Computed values

r²SCAN predicts that Rh5B4 (P63/mmc) has an a-axis length of 3.317 angstrom and a c of 20.323 angstrom. When Rh5B4 (P63/mmc) is measured, a = 3.306, c = 20.394 Å (hexagonal). RPBE gives Ru2NbAl (Fm-3m) an a-axis length of 6.216 angstrom. Experiment gives it a = 6.15 Å (295 K, powder X-ray diffraction). LDA gives Y-doped ferroelectric orthorhombic HfO2 (Pca2_1, 12.5% of cation sites) with charge-compensating vacancies on 3.12% of the O sites and the dopants successively filling adjacent cation planes perpendicular to the a axis (supercell of Hf28Y4O62, σij = 0 for all components) an a-axis lattice parameter of 5.186 angstrom, a unit-cell dimension along the b axis of 5.031 angstrom and a lattice parameter c of 5.042 angstrom. r²SCAN+rVV10 gives polar o-HfO2 with 6.25% of the cations replaced by Si ((001) film, εxx = εyy = 0%, single SQS cell (Hf30Si2O64)) (remark: not checked against measurements) an a-axis lattice parameter of 5.270 angstrom, a unit-cell dimension along the b axis of 4.988 angstrom and a lattice parameter c of 5.017 angstrom. LDA predicts that wurtzite AlN with 8.33% Ca and 8.33% Hf on the cation sublattice ((0001) film, εxx = εyy = -1%, single SQS cell (Al40Ca4Hf4N48)) (remark: not checked against measurements) has an a-axis lattice parameter of 3.153 angstrom and a lattice parameter c of 5.044 angstrom. LDA predicts that wurtzite-structure ZnO ((0001) thin film under +3% biaxial strain) (remark: not checked against measurements) has an a-axis lattice parameter of 3.283 angstrom and a lattice parameter c of 4.984 angstrom. r²SCAN predicts that L21 Ni2ZrSn has an a-axis length of 6.264 angstrom. Measurements on it find a = 6.27 Å (MnCu2Al type (Heusler), X-ray powder diffraction). PBEsol gives wurtzite-structure GaN ((0001) thin film under -1% biaxial strain) (remark: not checked against measurements) an a-axis lattice parameter of 3.151 angstrom and a lattice parameter c of 5.211 angstrom. LDA predicts that barium-doped Hf0.5Zr0.5O2 in the polar Pca2_1 phase, Ba on 3.12% of cation sites with compensating V_O on 1.56% of O sites ((001) film, εxx = εyy = -2%, single SQS cell (Zr16Hf15BaO63)) (remark: not checked against measurements) has an a-axis lattice parameter of 5.113 angstrom, a unit-cell dimension along the b axis of 4.899 angstrom and a lattice parameter c of 5.113 angstrom. LDA gives Y-doped wurtzite Ga0.75Sc0.25N with Y on 12.5% of cation sites (unstressed, disorder represented by a single Ga30Sc12Y6N48 quasirandom cell) (remark: not checked against measurements) an a-axis lattice parameter of 3.334 angstrom and a lattice parameter c of 5.124 angstrom. PBEsol predicts that rhombohedral P (remark: without dispersion, so weakly bound layers or chains may lie too far apart) has an a (hexagonal axes) of 3.442 angstrom and a c_hex of 8.801 angstrom. r²SCAN gives Li2AuTl (F-43m) (remark: the lattice has imaginary phonons at 295 K in one or more functionals) an a-axis length of 6.587 angstrom. In the lab, it shows a = 6.549 Å (diffraction).